Simulation summary

| formula | symmetry | system | functional | remark | result | lab value |
|---|---|---|---|---|---|---|
| Sr$_2$Ge$_5$N$_8$ | Cc, no. 9 | - | PBEsol | - | atomic volume 14.3 Å³/atom | - |
| CsHf$_5$N$_6$ (cesium hafnium nitride) | R$\bar{3}$m, no. 166 | - | r²SCAN | - | magnetization M 0.00 μB per atom | - |
| LiYbYWO6 | P21 | - | r²SCAN | - | ΔH$_f$ -3.04 eV per atom | - |
| Ru-Pt compound Ru$_2$Pt | R$\bar{3}$m, no. 166 | (0001) facet | r²SCAN | on (0001), next to Pt | ΔE‡_diss from H$_2$O(g) (r²SCAN) 1.01 eV; r2SCAN E$_{act}$ for H$_2$O_ads dissociation 1.27 eV; r²SCAN transition state energy for dissociative chemisorption of H$_2$O 1.01 eV; adsorption energy ΔE$_{ads}$ of H$_2$O dissociated into neighboring fragments, calculated with r2SCAN 0.79 eV | - |
| Bi$_3$SnO$_7$ (bismuth tin oxide) | C222$_1$, no. 20 | - | r2SCAN+rVV10 | - | ΔH$_f$ -1.42 eV per atom | - |
| SnSe2 | Fd-3m | - | HSE06 | - | calculated minimum vertical gap between the valence and conduction bands 1.18 eV; calculated band-gap energy (incl. SOC) 0.94 eV | SnSe2 (CdI2 type, P-3m1): smallest direct gap 1.97 eV (single crystal, 77 K, allowed direct transitions, optical absorption edge); SnSe2 (P-3m1): band gap 1.23 eV (piezoreflectance and absorption) |
| Pt$_2$Cu$_3$Sn$_4$Sb$_2$ (platinum copper tin antimonide) | P$\bar{3}$m1, no. 164 | - | r²SCAN | - | calculated electronic band gap 0.00 eV | - |
| Sc$_2$O$_5$Se | P2$_1$/c, no. 14 | - | r²SCAN | - | ΔH$_f$ -2.75 eV per atom | - |
| half-Heusler CoTiAs | F$\bar{4}$3m, no. 216 | - | r²SCAN | - | ΔH$_f$ -0.86 eV per atom | - |
| Na$_{13}$Nb$_4$O$_{17}$ (sodium niobium oxide) | P$\bar{1}$, no. 2 | - | r²SCAN | - | shear modulus μ 48 GPa | - |
| Ti$_2$HfMg$_2$CN$_4$ | R3m, no. 160 | - | PBEsol | - | atomic volume 10.3 Å³/atom | - |
| LiYF4 | Ia-3d | - | r²SCAN | - | atomic volume 12.6 Å³/atom | LiYF4 (I41/a): volume 11.93 Å³/atom (diffraction) |
| HfSb$_2$O$_7$ | C2/c, no. 15 | - | HSE06 | - | calculated electronic band gap 3.38 eV | - |
| Sc$_3$NiZn$_2$N (scandium nickel zinc nitride) | Fd$\bar{3}$m, no. 227 | - | r²SCAN | - | theoretical density 5.44 g/cm³; energy relative to competing phases 58 meV per atom; cohesive energy E$_c$ 4.38 eV per atom; DOS at the Fermi level 0.75 per eV per atom | - |
| InZr$_2$C MAX phase | P6$_3$/mmc, no. 194 | - | r²SCAN | - | theoretical density 6.98 g/cm³; energy relative to competing phases -37 meV per atom; cohesive energy E$_c$ 6.17 eV per atom; DOS at the Fermi level 0.26 per eV per atom | density 7.1 g/cm³ (theoretical density from lattice parameters) |
| AlLiSiO$_4$ | Pnma, no. 62 | (010) facet | r²SCAN | may be polar | surface energy per unit area 1.52 J m⁻² | - |